Calculated properties

OFR2 gives Pt₃Si (space group Pm-3m, no. 221) a density of states within about 0.2 eV of the Fermi energy of 0.365 states/eV per atom and a mean carrier speed at the Fermi energy of 3.286 10⁵ m/s.
vdW-DF-C09 gives Sc3Pt2Zn (space group P4/mmm) (remark: doubtful) a density of states within about 0.2 eV of the Fermi energy of 0.548 states/eV per atom.
GGA-PBEsol gives beta-erbium dihydride (space group Fm-3m, no. 225) (-1% biaxial strain in the (110) plane) a density of states within about 0.2 eV of the Fermi energy of 2.143 states/eV per atom, a mean carrier speed at the Fermi energy of 0.573 10⁵ m/s, a degree of spin polarisation around EF of -89.30 %, a max. atomic spin moment ms of 2.510 Bohr magnetons, an E_strain of -4.425 meV/atom and an average in-plane normal stress (+ tensile, − compressive) of -1.583 GPa. In the lab, unstrained ErH2 (Fm-3m) shows an ordered moment of 2.75 μB (powder, for Er, 166Er Mössbauer hyperfine field).
DFT-LDA predicts that NbSn₂S₂Se₄ (space group P3m1, no. 156) has a density of states within about 0.2 eV of the Fermi energy of 0.292 states/eV per atom.